DFT results

| Crystal | Symmetry | System | Functional | Remark | Result | experiment |
|---|---|---|---|---|---|---|
| ordered In₀.₅Ga₀.₅S | R3m | freestanding sheet, 1 layer | PBE+D3(BJ) | doubtful | valence band maximum below the vacuum level 6.55 eV | - |
| ordered NiGa₀.₅Al₀.₅ | Fm3̄m | - | PET-MAD-S 1.6 (machine-learned potential) | - | volume 11.8 A^3/atom | - |
| CaF2 | - | (010) film, about 8 Å thick, with H for the outermost F | DFT-PBE | - | calculated lowest direct bandgap 3.711 eV | - |
| MnCoGe₂ | P6/mmm | - | DFT (LDA) | - | net spin moment 0.37 Bohr magnetons per atom | - |
| ordered Ge₀.₆₂₅Si₀.₃₇₅ | P3m1 | - | rev-vdW-DF2 | - | volume 22.5 A^3/atom | - |
| Nb3Ga2 | P4/mbm | Ta substituting for Nb (4-fold site), 1 in 18 | DFT (LDA) | - | electronic density of states near the Fermi level (within about 0.4 eV) 0.428 states/eV per atom | - |
| D0a MoNi₃ | - | (100) surface, 8.5 Å film | WC | - | calculated band gap Eg 0.00 eV | - |
| GaAlN2 | Pmn21 | (100) surface, 6.3 Å film | HSE06@PBE | - | valence band maximum below the vacuum level 6.77 eV | - |
| CoNiSi₄ | P4/nmm | (100) surface, 3.8 Å film | DFT-PBEsol | - | γ_surf 1.73 J m⁻² | - |
| ordered Ga₀.₇₅Al₀.₂₅As | P3m1 | neutral vacancy on the Ga sublattice (site 1 of 3), 32-atom cell | DFT-PBE | - | mean radial shift ⟨Δr⟩ of the defect's first neighbours (negative if inward) -0.188 Å; maximum atomic displacement in the host lattice 0.247 Å | - |
| ScGe₂SbSe₅ | - | Sn-for-Sb substitution in a sheet, 1 in 4 | DFT-PBEsol | doubtful | electron work function 6.28 eV | - |
| InAl5N6 | P31m | - | DFT-HSE06 | - | calculated widest gap in the density of states around EF 4.389 eV; calculated energy gap between occupied and unoccupied states 4.389 eV | - |
| ordered Ge₀.₅Sn₀.₅O₂ | Cmmm | N-for-O substitution (next to 2 Ge and 1 Sn), 1 in 16 | DFT-PBEsol | - | lattice parameter a 6.473 Å; cell length b 6.590 Å; c-axis lattice parameter 3.066 Å; ⟨dNN⟩ (dopant site, 3-fold coordination) 2.019 Å; lattice volume change on a per-atom basis 0.972 % | - |
| α-ZnCl₂ | - | (110) surface, 10.3 Å film | DFT-PBE | - | γ_surf 0.21 J m⁻² | - |
| NaCl-type MgTe | - | - | DFT-PBEsol | - | volume 25.8 A^3/atom | MgTe (P63mc): volume 32.42 Å³/atom (diffraction) |
| CsKSe | F4̄3m | (110) surface, 5.7 Å film | revTPSS | - | valence band maximum below the vacuum level 3.12 eV | - |
| MoGeSi | I4mm | (110) surface, 11.5 Å film | revPBE | - | calculated band gap Eg 0.00 eV | - |
| Cd₃Ag₅Zn₈ | Pm3̄m | - | PET-OMat-S (machine-learned potential) | - | volume 16.9 A^3/atom | - |
| LiAgTa₂O₆ | R32 | - | SevenNet-l3i5 (machine-learned potential) | - | volume 11.8 A^3/atom | - |
| In₂AlP₂As | P3m1 | (112̄0) surface, 8.3 Å film | PET-MAD-S 1.6 (machine-learned potential) | - | γ_surf 0.66 J m⁻² | - |
| Cu₂WS₂Se₂ | Fmm2 | freestanding sheet, 1 layer | rSCAN | doubtful: it includes the strain energy of another functional's geometry | formation energy -0.46 eV/atom | - |
| MgSnAs₂ | R3m | Cu-for-Mg substitution, 1 in 7 | DFT-PBEsol | - | ΔE_sub 1.32 eV | - |
| ZrMoTe₄ | P2₁/m | neutral vacancy on the Te sublattice (site 4 of 4), 24-atom cell | r2SCAN+rVV10 | - | mean radial shift ⟨Δr⟩ of the defect's first neighbours (negative if inward) 0.149 Å; maximum atomic displacement in the host lattice 0.211 Å | - |
| LiBaGaP₂ | I4̄m2 | (100) surface, 4.0 Å film | DFT-PBE | doubtful: it includes the strain energy of another functional's geometry | γ_surf 0.54 J m⁻² | - |
| CuAl2-type Fe₂B | - | (101) surface, 8.0 Å film | BLYP | - | net spin moment 1.26 Bohr magnetons per atom | - |
| MgGeN₂ | P3m1 | neutral vacancy on the Ge sublattice, under +2% of biaxial strain in the (0001) plane (on the ordered crystal's own axes), 36-atom cell | DFT-PBEsol | - | maximum atomic displacement in the host lattice 0.453 Å | - |
| In₃Al₂NAs₄ | R3m | (010) surface, 4.0 Å film | DFT-PBEsol | - | EA 3.78 eV | - |
| argutite (GeO₂) | - | (100) surface, 6.6 Å film | DFT-PBEsol | - | calculated lowest direct bandgap 2.359 eV | bulk GeO2 (rutile, P42/mnm): band gap 4.68 eV (10 K, optical absorption) |
| ordered Hf₀.₇₅Zr₀.₂₅S₂ | C2/m | freestanding sheet, 1 layer | PBE+D3(BJ) | - | cleavage energy Ecl 0.40 J m⁻² | - |
| Hf3TaSi8 | C222 | neutral Hf vacancy (next to 2 Hf, 10 Si and 2 Ta), 24-atom cell, from the pure elements | DFT-r2SCAN | - | E_form 4.22 eV | - |
| wurtzite GaAs | P63mc | (10-10) surface, 13.8 Å film | DFT-PBEsol | - | valence band maximum below the vacuum level 4.90 eV | GaAs (F-43m): ionisation energy 5.5 eV (photoemission threshold) |
| NaBi | P4/mmm | (110) surface, 9.6 Å film | DFT-PBEsol | - | electronic density of states near the Fermi level (within about 0.2 eV) 0.430 states/eV per atom | - |